Simulation summary

According to DFT-LDA, Cu2CdGeSSe3 (Cm) (at 2 GPa) has a volume of 21.1 Å³ per atom.
According to HSE06 hybrid DFT, Si (Ia-3) (-1.6% biaxial strain in the (001) plane) has a volume of 17.7 Å³ per atom. Experimentally, unstrained Si (Ia-3) has a volume of 18.26 Å³/atom (diffraction).
At the PBEsol+D3 level, bromellite (beryllium oxide) shows a volume of 6.9 Å³ per atom. In experiments on BeO (P63mc), the volume is 6.90 Å³/atom (diffraction).
At the rev-vdW-DF2 level, Mg2RbCsCl6 (Fm-3m, cubic) shows a volume of 26.1 Å³ per atom.